formula	symmetry	system	functional	remark	calculated Eg^dir [eV]	experimental value
In3Ga3P5As	No. 156	+1.5% shear deformation between [1-100] and [0001]	GGA-PBE	doubtful: the gap is so narrow that the bands may be crossed or inverted	0.084	-
In5P3As2	No. 160	-	AM05	doubtful: the gap is so narrow that the bands may be crossed or inverted	0.132	In5P3As2 (alloy, F-43m): band gap 0.93 eV (film, 4 K, photoluminescence)
ScCu2GaO4	P-3m1	on the lattice of ScCu2InO4	WC	-	0.848	-
Be4I5Br3	No. 1	P = 1.5 GPa	HSE06@PBE	-	4.901	-